First-principles data

Task: estimate the r2SCAN result for N2 W1 Zn1 (P63mc, No. 186) (temperature: 300).
Answer: κ_L,c(300 K) from DFT (r2SCAN) + phonon BTE 11.76 W/(m·K)

Q: What does r2SCAN give for HfZrO4 (I-4m2) (temperature: 300)?
A: The κ_L,c(300 K) from DFT (r2SCAN) + phonon BTE is 4.61 W/(m·K).

Q: What does r2SCAN give for cubic BaSnO3 (Pm-3m, No. 221) (temperature: 300, grain: 20)?
A: The κ_L,c(300 K) from DFT (r2SCAN) + phonon BTE is 8.71 W/(m·K).
In the lab, it shows a thermal conductivity of 9.7 W/(m K) (cubic, ceramic, 298 K, about 95% dense, laser flash).

Task: estimate the r2SCAN result for As2 Be3 Se2 Si1 (P-4m2, No. 115) (temperature: 300, grain: 20).
Answer: κ_L,c(300 K) from DFT (r2SCAN) + phonon BTE 60.67 W/(m·K)

Task: estimate the r²SCAN+rVV10 result for K3 O14 V5 (P-1, No. 2) (temperature: 300).
Answer: κ_L,c(300 K) from DFT (r2SCAN) + phonon BTE 0.61 W/(m·K)

Q: What does r2SCAN give for Ga1 O4 Sb1 (Cmmm, No. 65) (temperature: 300)?
A: The κ_L,c(300 K) from DFT (r2SCAN) + phonon BTE is 44.62 W/(m·K).

Task: estimate the r2SCAN result for Al2SnTe (I-42d) (temperature: 300).
Answer: κ_L,c(300 K) from DFT (r2SCAN) + phonon BTE 16.42 W/(m·K) and increase in κ_L from natural abundance to isotopically pure at 300 K in r2SCAN 6.3 %

Q: What does r²SCAN+rVV10 give for Al2 Ga1 K1 P4 Sn1 (P63mc, No. 186) (temperature: 300)?
A: The κ_L,c(300 K) from DFT (r2SCAN) + phonon BTE is 2.30 W/(m·K).

Q: What does r2SCAN give for CaLa2CeN4 (C2/m) (temperature: 300)?
A: The κ_L,c(300 K) from DFT (r2SCAN) + phonon BTE is 2.00 W/(m·K).

Task: estimate the r²SCAN+rVV10 result for Cd1 Hg2 Se4 Zn1 (P-42m, No. 111) (temperature: 300).
Answer: κ_L,c(300 K) from DFT (r2SCAN) + phonon BTE 0.55 W/(m·K)

Task: estimate the r2SCAN result for chalcopyrite CdGeAs2 (temperature: 300, grain: 50).
Answer: κ_L,c(300 K) from DFT (r2SCAN) + phonon BTE 7.47 W/(m·K) and fraction of bulk lattice thermal conductivity retained at a grain size of 50 nm at 300 K (r2SCAN) 31 %
Measurements on CdGeAs2 (I-42d) find a thermal conductivity of 4.18 W/(m K) (alternative value 6.69).

Task: estimate the r²SCAN+rVV10 result for Rb3 Re4 Se10 Tl1 (R3, No. 146) (temperature: 300).
Answer: κ_L,c(300 K) from DFT (r2SCAN) + phonon BTE 0.32 W/(m·K)

Task: estimate the r²SCAN+rVV10 result for Rb3 Re4 Te10 Tl1 (R3, No. 146) (temperature: 300).
Answer: κ_L,c(300 K) from DFT (r2SCAN) + phonon BTE 0.19 W/(m·K)

Task: estimate the r2SCAN result for SbBO4 (I41/amd) (temperature: 300).
Answer: κ_L,c(300 K) from DFT (r2SCAN) + phonon BTE 28.28 W/(m·K)

Task: estimate the r2SCAN result for Be3 N4 W1 (P-43m, No. 215) (temperature: 300).
Answer: κ_L,c(300 K) from DFT (r2SCAN) + phonon BTE 54.41 W/(m·K)

Task: estimate the r2SCAN result for Ag3 P6 Sn5 (I-43m, No. 217) (temperature: 300).
Answer: κ_L,c(300 K) from DFT (r2SCAN) + phonon BTE 0.58 W/(m·K)

Q: What does r2SCAN give for YGa(BO3)2 (R-3) (temperature: 300, grain: 20)?
A: The κ_L,c(300 K) from DFT (r2SCAN) + phonon BTE is 9.58 W/(m·K).

Q: What does r²SCAN+rVV10 give for As1 In2 P1 (I-42d, No. 122) (temperature: 300)?
A: The κ_L,c(300 K) from DFT (r2SCAN) + phonon BTE is 34.38 W/(m·K).

Q: What does r2SCAN give for RbHgAlSe3 (P21/c) (temperature: 300)?
A: The κ_L,c(300 K) from DFT (r2SCAN) + phonon BTE is 0.55 W/(m·K).

Q: What does r2SCAN give for GeO2 (P-31m) (temperature: 300)?
A: The κ_L,c(300 K) from DFT (r2SCAN) + phonon BTE is 25.06 W/(m·K) and the increase in κ_L from natural abundance to isotopically pure at 300 K in r2SCAN is 3.4 %.
Measurements on GeO2 (P42/mnm) find a thermal conductivity of 52.9 W/(m K) (film, 1100 nm, along c, 300 K, time-domain thermoreflectance).

Q: What does r2SCAN give for Be1 Cd1 P4 Si2 (I-4, No. 82)?
A: The κ_L,c(300 K) from DFT (r2SCAN) + phonon BTE is 19.71 W/(m·K).

Q: What does r2SCAN give for BeSnP2 (I-42d) (temperature: 300)?
A: The κ_L,c(300 K) from DFT (r2SCAN) + phonon BTE is 33.05 W/(m·K) and the increase in κ_L from natural abundance to isotopically pure at 300 K in r2SCAN is 18.2 %.

Q: What does r2SCAN give for O4 Rh1 Ta1 (I41md, No. 109) (temperature: 300)?
A: The κ_L,c(300 K) from DFT (r2SCAN) + phonon BTE is 15.50 W/(m·K).

Q: What does r²SCAN+rVV10 give for Ge3SiO8 (Cmmm) (temperature: 300)?
A: The κ_L,c(300 K) from DFT (r2SCAN) + phonon BTE is 49.76 W/(m·K).

Q: What does r2SCAN give for Al2 La1 Nd1 O6 (R32, No. 155) (temperature: 300)?
A: The κ_L,c(300 K) from DFT (r2SCAN) + phonon BTE is 8.40 W/(m·K).

Task: estimate the r2SCAN result for Mg1 O3 Zn2 (Cmc21, No. 36) (temperature: 300).
Answer: κ_L,c(300 K) from DFT (r2SCAN) + phonon BTE 30.26 W/(m·K) and increase in κ_L from natural abundance to isotopically pure at 300 K in r2SCAN 6.3 %

Q: What does r2SCAN give for delta-LaB3O6 (temperature: 300)?
A: The κ_L,c(300 K) from DFT (r2SCAN) + phonon BTE is 5.76 W/(m·K).

Task: estimate the r2SCAN result for Hf1 O5 Sc2 (C2/c, No. 15) (temperature: 300).
Answer: κ_L,c(300 K) from DFT (r2SCAN) + phonon BTE 9.52 W/(m·K)

Q: What does r²SCAN+rVV10 give for GeSiSe4 (I-4) (temperature: 300)?
A: The κ_L,c(300 K) from DFT (r2SCAN) + phonon BTE is 5.83 W/(m·K).

Q: What does r²SCAN+rVV10 give for As1 Au1 Ra2 (Fm-3m, No. 225) (temperature: 300)?
A: The κ_L,c(300 K) from DFT (r2SCAN) + phonon BTE is 1.12 W/(m·K).

Q: What does r2SCAN give for delafossite AuAlO2 (R-3m, No. 166) (temperature: 300)?
A: The κ_L,c(300 K) from DFT (r2SCAN) + phonon BTE is 35.30 W/(m·K).

Q: What does r2SCAN give for ThZnSbN (P4/nmm) (temperature: 300)?
A: The κ_L,c(300 K) from DFT (r2SCAN) + phonon BTE is 1.44 W/(m·K).